Computed values

| crystal | symmetry | functional | remark | result | measured |
|---|---|---|---|---|---|
| CoPtPd | #156 | PW91 | - | total magnetic moment per atom 0.85 μ_B/atom | - |
| beta-Si3N4 | P63/m | PBE+D3(BJ) | doubtful: it includes the strain energy of another functional's geometry | formation energy from the elements -1.32 eV atom⁻¹ | formation enthalpy = -828 kJ/mol (powder, 298.15 K, fluorine combustion calorimetry) |